crystal; space group; system; expt.; theory; remark; mean atomic volume [Å³/atom]
AlAuCo; Pm; under 2.5 GPa pressure; -; DFT-PBE; -; 14.3
AlZrHfN3; P3m1; -; -; DFT-PBE; -; 10.9
GaAlB2N4; P3m1; +1.5% biaxial strain in the (0001) plane; -; MACE-MPA-0 (machine-learned potential); -; 8.6
Ti4Zr3N7; C2/m; -; -; DFT-PBEsol; -; 10.4
ordered Ta0.5Nb0.5N; Amm2; ε_[100] = -1%, uniaxial; -; DFT-r2SCAN; -; 10.6
high quartz (SiO2); -; under biaxial strain of +2.4% in the (10-10) plane; unstrained SiO2 (P6222): volume = 13.23 Å³/atom (diffraction); DFT-PBEsol; -; 14.2
TaZrSi2; Pm; -; -; MACE-MPA-0 (machine-learned potential); -; 16.4
alpha-Ge3N4; -; under biaxial strain of -2.4% in the (0001) plane; -; PET-OMAD-S (machine-learned potential); -; 12.1
ZrTiC2; Pmmn; -; -; PET-OMat-S (machine-learned potential); -; 11.7
Bi6Te5Se; P3m1; -2% biaxial strain in the (0001) plane; -; PBE+D3(BJ); -; 32.3
InP; -; ε_[110] = -1.5%, uniaxial; unstrained InP (F-43m): volume = 25.41 Å³/atom (diffraction); DFT-PBE; -; 26.6
Li2GeWSe6; R3; -; -; DFT-PBEsol; -; 21.9
zinc-blende ZnSe; F-43m; -; volume = 22.76 Å³/atom (diffraction); DFT (LDA); -; 21.5
ordered Al0.625Ga0.375; C2/m; -; -; PET-OMAD-S (machine-learned potential); doubtful; 16.5
ordered Cs0.5Rb0.5LuSe2; P1; -; -; DFT-PBE; -; 30.9
ordered BaZr0.5Ti0.5O3; Pmm2; -; -; rigid-ion Morse (force field); doubtful; 13.9
PtTiSi2; P21/m; under biaxial strain of +2.25% in the (001) plane; -; DFT-PBEsol; -; 15.6
CO2; P6222; under 9 GPa pressure; CO2 (Pa-3) at ambient pressure: volume = 14.82 Å³/atom (150 K, diffraction); DFT-PBEsol; -; 7.8
ordered Cd0.25Zn0.75S0.25Te0.75; Pm; under biaxial strain of -1% in the (001) plane; -; Stillinger-Weber (force field); -; 27.1
CuBa2HgO4; P4/mmm; -; -; MACE-MPA-0 (machine-learned potential); -; 19.0
MoSnCaO6; P312; -; -; DFT-PBE; -; 14.0
VTiO4; P21/c; -; -; MACE-MPA-0 (machine-learned potential); -; 10.6
Ni4N; Pm-3m; -; -; PW91; -; 10.4
hexagonal TiBaO3; P63/mmc; -; volume = 13.21 Å³/atom (296 K, diffraction); rigid-ion Morse (force field); -; 13.3
MoSiC2; P3m1; -; -; DFT-PBEsol; -; 11.4
W4HfSi7; Amm2; at 4 GPa; -; DFT-PBEsol; -; 14.0
ordered LiCl0.8Br0.2; I4/mmm; under 12 GPa pressure; -; PW91; -; 14.1
ordered Ga0.875Al0.125P; P3m1; -; -; PET-MAD-S 1.6+D3(BJ) (machine-learned potential); -; 20.0
PbSnO3; R32; -; PbSnO3 (Fd-3m): volume = 15.39 Å³/atom (diffraction); DFT-PBEsol; -; 14.9
NbWS4; P-3m1; -; -; PBE+D3(BJ); -; 18.0
cubic Ca3PCl3; -; -; volume = 26.22 Å³/atom (diffraction); DFT-r2SCAN; -; 26.3
monoclinic GaAlO3; C2/m; +0.75% biaxial strain in the (001) plane; -; SevenNet-l3i5 (machine-learned potential); -; 10.5